DFT results

LaGeN2F (No. 63), -2.4% uniaxial strain along [100] by HSE → lowest zone-center optical phonon frequency (negative if imaginary) 56.57 1/cm
AgCu3Cl4 (No. 121) by HISS → lowest zone-center optical phonon frequency (negative if imaginary) 37.15 1/cm
Al2Te5 (Cmc21), +1% biaxial strain in the (001) plane by rVV10 → lowest zone-center optical phonon frequency (negative if imaginary) 18.91 1/cm
GaInZn4O7 (No. 194), -1.2% biaxial strain in the (0001) plane by GGA-PBEsol → lowest zone-center optical phonon frequency (negative if imaginary) 24.42 1/cm
Ga4Pt3La (No. 123) by PET-OMAD-S (machine-learned potential) → lowest zone-center optical phonon frequency (negative if imaginary) 44.80 1/cm
Mo3WZr2 (No. 166) by PET-OMat-S (machine-learned potential) → lowest zone-center optical phonon frequency (negative if imaginary) 145.8 1/cm
Ga3Al4P3As4 (R3m) by GGA-PBEsol → lowest zone-center optical phonon frequency (negative if imaginary) 39.92 1/cm
GaCuLaSc (No. 216) by GGA-PBEsol → lowest zone-center optical phonon frequency (negative if imaginary) 60.90 1/cm
Be3MgSe3Te (No. 25) by GGA-PBEsol → lowest zone-center optical phonon frequency (negative if imaginary) 67.34 1/cm, average electronic part of the relative permittivity 6.189, static refractive index n(0) averaged over directions 2.488
LuPO4 (No. 125) by GGA-PBEsol → lowest zone-center optical phonon frequency (negative if imaginary) 102.2 1/cm
PtSn2S6 (No. 12) by rVV10 → lowest zone-center optical phonon frequency (negative if imaginary) 63.41 1/cm
CoRh7 (No. 225) by r²SCAN (remark: not the ground state) → lowest zone-center optical phonon frequency (negative if imaginary) 117.5 1/cm
Y2LaNO2 (No. 164) by GGA-PBEsol → lowest zone-center optical phonon frequency (negative if imaginary) 112.4 1/cm, 300 K lattice-scattering resistivity in the basal plane 19.41 μΩ-cm, c-axis electron-phonon resistivity at 300 K 23.90 μΩ-cm, electron-phonon mass enhancement parameter λ 0.412, mean free path of electrons at 300 K 10.97 nm
M'-YTaO4 (P2/c) by GGA-PBEsol → lowest zone-center optical phonon frequency (negative if imaginary) 118.7 1/cm, average lattice thermal conductivity at 300 K 6.336 W/(m·K), average lattice thermal conductivity of the isotopically pure crystal at 300 K 6.339 W/(m·K)
Bi2O2Se (No. 139), -3% biaxial strain in the (110) plane by GGA-PBEsol → lowest zone-center optical phonon frequency (negative if imaginary) 58.89 1/cm, average lattice thermal conductivity at 300 K 4.392 W/(m·K), 300 K lattice thermal conductivity (LTC) transverse to the c axis 5.387 W/(m·K), lattice thermal conductivity κL along c at 300 K 2.402 W/(m·K), average lattice thermal conductivity of the isotopically pure crystal at 300 K 4.453 W/(m·K) [lab value: unstrained Bi2O2Se (I4/mmm): thermal conductivity 1 W/(m K) (polycrystal, 295 K, measured total); unstrained Bi2O2Se (I4/mmm): thermal conductivity 1.74 W/(m K) (single crystal, in the basal plane, 300 K, frequency-domain thermoreflectance), thermal conductivity 0.92 W/(m K) (single crystal, along c, 300 K, frequency-domain thermoreflectance)]
Sc2GaN3 (P3m1) by PET-OMAD-S (machine-learned potential) → lowest zone-center optical phonon frequency (negative if imaginary) 97.92 1/cm